- orthorhombic perovskite barium cerate in Pnma: PET-OMat-S (machine-learned potential) V/N 17.5 Å^3/atom; vs measured: volume = 17.02 Å³/atom (298 K, diffraction)
- NbCrS4 in P-6m2, neutral S vacancy defect (next to 3 Cr), simulation box of 24 atoms: rVV10 (remark: doubtful: the reference from which the result counts may be unsound) average outward movement of the atoms coordinating the defect site 0.280 angstrom, greatest distance moved by any host atom 1.372 angstrom